{"compound": "CaF2-type CoSi₂", "system": "applied [110]–[001] shear of +2.25%", "method": "GFN1-xTB (tight binding)", "remark": "without LO-TO splitting", "highest phonon wavenumber at q = 0 (without LO–TO splitting) [cm⁻¹]": 340}
{"compound": "B2 NiMn", "space_group": "Pm-3m", "system": "+4.5% uniaxial strain along [001]", "experiment": "unstrained NiMn (Pm-3m): volume 13.23 Å³/atom (diffraction)", "method": "PBEsol", "volume per atom [A^3/atom]": 12}
{"compound": "Cd1 Hf1 N2", "space_group": "I4₁/amd", "system": "fixed MgHfN₂ cell", "method": "PBEsol", "remark": "without LO-TO splitting", "highest phonon wavenumber at q = 0 (without LO–TO splitting) [cm⁻¹]": 618}
{"compound": "Ca3 S8 Sn1 Sr3", "space_group": "R3̄m", "method": "DD-r2SCANH+SOC", "calculated energy band gap [eV]": 2.8}